Calculated properties

[GW (G0W0@r²SCAN)] Mo2TeS3 (P3m1), start: r²SCAN: calculated band-gap energy = 0.6 eV
[r²SCAN+U+rVV10] rhombohedral Cs6Na2MnW6O24·12H2O (#166): volume per atom = 13 A^3/atom
[r²SCAN+rVV10] orthorhombic K2PdAs2 (#63): total magnetic moment per atom = 0.0 μ_B/atom
[DFT (r2SCAN)] Fe11Co5 (P4/mmm): shear modulus of elasticity = 110 GPa, Young modulus = 278 GPa
[r²SCAN+rVV10] Co3Ga2 (P4/mmm): ρ = 9.15 g cm⁻³, E_compound − E_competing phases = 20 meV atom⁻¹, atomisation energy per atom = 4.36 eV/atom, electronic density of states at the Fermi level N(E_F) = 0.51 per eV per atom
[r²SCAN+rVV10] monoclinic CoC5H5O4NS·3H2O (#4) (remark: the magnetic order is undecided): maximum on-site magnetic moment = 2.56 μ_B, saturation magnetization = 0.15 T, energy change from FM to the most stable non-FM ordering = -1 meV per magnetic atom
[hybrid DFT (HSE06)] triclinic CrVMoO7 (#2): volume per atom = 14 A^3/atom [observed: volume = 13.91 Å³/atom (153 K, diffraction)]
[DFT (r2SCAN)] tetragonal MgAu7Al2 (#139), (105) slab: work function Φ = 4.5 eV
[DFT (r2SCAN)] Th2Cu2Pb (Cmmm): ρ = 11.27 g cm⁻³, E_compound − E_competing phases = 7 meV atom⁻¹, atomisation energy per atom = 4.81 eV/atom, electronic density of states at the Fermi level N(E_F) = 0.79 per eV per atom
[DFT (r2SCAN)] tetragonal Fe3Pt2 (#139), (101) slab: surface energy per unit area = 2.3 J/m^2
[DFT (r2SCAN)] monoclinic AlSI (#11): volume per atom = 33 A^3/atom
[DFT (r2SCAN)] monoclinic Cu2CdGeTe2S2 (#5): formation enthalpy = -0.3 eV/atom